Simulation summary

Calculations on lutetium aluminum tungsten oxide (Lu17Al6WO36) (P1) with r2SCAN (remark: the magnetic order is undecided) yield a largest site-resolved magnetic moment of 1.41 μB, a magnetization of 0.05 T and a lowest energy among non-FM spin configurations, referenced to FM of 0.0 meV per magnetic atom. Calculations on potassium magnesium tin sulfide (K2MgSnS4) (I-4) with HSE06 yield a calculated bandgap energy of 3.58 eV. With r²SCAN+rVV10, we obtain for alpha-CuGaO2 a calculated bandgap energy of 1.32 eV. As measured, it has a band gap of 2.55 eV (powder, optical absorption). Calculations on the (102) surface plane of iridium zinc silicide (Ir2ZnSi) (P4/mmm) with r2SCAN yield a specific surface energy of 1.57 J m⁻². Calculations on the (10-10) surface of NiAuBi2 (P-3m1) (no spin) with r²SCAN+rVV10 yield a specific surface energy of 0.79 J m⁻². Calculations on yttrium iron boride (YFe5B2) (P4/mmm) with r2SCAN yield a modulus of rigidity of 69 GPa and an elastic modulus (E) of 177 GPa. Calculations on thulium copper sulfide (TmCuS2) (Pnma) with r2SCAN (remark: 4f levels left out) yield a calculated bandgap energy of 1.94 eV. Calculations on the (001) surface plane of zirconium palladium antimonide (Zr2PdSb3) (P-4m2) with LDA yield a specific surface energy of 0.97 J m⁻².